{"compound": "Hg3Tl2Te4", "space_group": "C2/c, No. 15", "method": "vdW-DF-cx", "V/N [Å³/atom]": 31.2, "experiment": "volume = 31.42 Å³/atom (293 K, diffraction)"}
{"compound": "Sn2K2S5", "space_group": "C2/c, No. 15", "method": "r2SCAN meta-GGA", "V/N [Å³/atom]": 26.9}